compound, space group, case, theory, remark, result, lab value
ordered Hf0.25Zr0.75Br2, #160, -, rev-vdW-DF2, -, hole mass (harmonic mean over directions) 0.591 m_e, -
Ge2PN3, P21, -, HSEsol, -, computed band gap 1.34 eV, -
beta-trigermanium tetranitride, -, -1% isotropic strain within the (10-10) plane, PBEsol, without LO-TO splitting, highest zone-center phonon frequency 905 cm-1, "unstrained Ge3N4 (Fd-3m): highest zone-centre phonon = 856 cm⁻¹ (powder, Raman spectroscopy)"
Ga2InBP4, #160, +0.5% isotropic strain within the (0001) plane, PET-OMat-S (machine-learned potential), -, volume 19.9 Å³/atom, -
RbK3S2, P-4m2, -, PBEsol, -, formation energy -1.06 eV/atom, -
MgPt2In, P4/mmm, -, SOGGA, -, "density of states within about 0.2 eV of the Fermi level 0.231 states/eV per atom; mean Fermi velocity 10.71 10⁵ m/s; Drude plasma energy (mean over directions) 7.075 eV; Drude plasma energy (in the basal plane) 5.870 eV; Drude plasma energy (along c) 9.015 eV; resistivity times mean free path, ρλ (mean over directions) 11.91 10⁻¹⁶ Ω m²", -
Sn2Ge3S2Se3, #160, -, PBEsol, doubtful: it relaxed to a cell whose proportions differ from the given one's by over 8%, volume 22.5 Å³/atom, -
Ti4SnS5Se5, P3m1, -, r²SCAN, -, computed band gap 0.00 eV, -
strontium hexafluorogermanate, #225, -, rev-vdW-DF2, doubtful, hole mass (harmonic mean over directions) 6.315 m_e, -
Cu2CsCl2I, #11, -, PBEsol, -, volume 27.7 Å³/atom, -
HfPbSe3Te, P3m1, +1.6% biaxial strain in the (0001) plane, SCAN+rVV10, -, density of states within about 0.2 eV of the Fermi level 0.192 states/eV per atom, -
intermetallic TaV, #123, "(3,3) superlattice", vdW-DF3-opt2, -, density of states within about 0.4 eV of the Fermi level 1.453 states/eV per atom, -
intermetallic TiV2Ga4, #139, -, HSE06, -, elastic constant C33 279.1 GPa; elastic constant C44 84.84 GPa; Poisson's ratio (Hill average) 0.230; longitudinal speed of sound in a polycrystal 6.289 km/s; transverse speed of sound in a polycrystal 3.723 km/s; elastic Debye temperature 502.0 K, -
intermetallic HfNiCuIn, #216, -, PBEsol+DMFT, -, largest lasting moment of a d shell in the paramagnet 0.064 μB; largest instantaneous moment of a d shell 0.995 μB; mass enhancement of the quasiparticles 1.127, -
MgLu2TiO6, R-3, -, HLE16, doubtful, mean electron effective mass 3.73 m_e, -
chalcopyrite AgAlS2, I-42d, -, WC, -, volume 20.8 Å³/atom, volume = 20.80 Å³/atom (diffraction)
fcc calcium metal, #225, -, GW (G₀W₀@PBEsol), -, density of states within about 0.2 eV of the Fermi level 1.095 states/eV per atom; mean Fermi velocity 5.339 10⁵ m/s, -
Mg4SiGeO8, P3m1, -, HSE06, doubtful: it includes the strain energy of another functional's geometry, energy of mixing from Mg2SiO4 and Mg2GeO4 in the P-3m1 structure 0.992 meV/atom, -
cadmium mercury zinc sulfide Cd2HgZnS4, #160, under uniaxial strain of +2% in the [1-100] direction, HSE06, -, "computed smallest direct gap 1.522 eV; energy relative to the unstrained cell 1.713 meV/atom; uniaxial stress, positive in tension 1.154 GPa", -
Mg2CaPAs, #156, -, PET-OMAD-S (machine-learned potential), -, shear modulus (Hill average) 37.86 GPa; Young's modulus (Hill average) 91.79 GPa; elastic constant C11 106.9 GPa; elastic constant C12 36.13 GPa; elastic constant C13 27.69 GPa; elastic constant C33 85.89 GPa, -
titanium manganese rhodium germanide TiMnRhGe, #216, -, MACE-MPA-0 (machine-learned potential), -, bulk modulus 172 GPa, -
lithium strontium phosphide LiSrP, #187, +1.2% isotropic strain within the (11-20) plane, CHGNet 0.3.0 (machine-learned potential), -, volume 23.2 Å³/atom, -
intermetallic TaPd2In, #123, -, r²SCAN, -, "resistivity times mean free path, ρλ (in the basal plane) 7.839 10⁻¹⁶ Ω m²; resistivity times mean free path, ρλ (along c) 11.76 10⁻¹⁶ Ω m²", -
lead chromium fluoride PbCrF6, #148, -, PBEsol, -, elastic constant C13 8.88 GPa; elastic constant C33 34.46 GPa; elastic constant C44 20.89 GPa; largest spin moment on one atom 1.716 μB; Poisson's ratio (Hill average) 0.128; longitudinal speed of sound in a polycrystal 2.177 km/s, -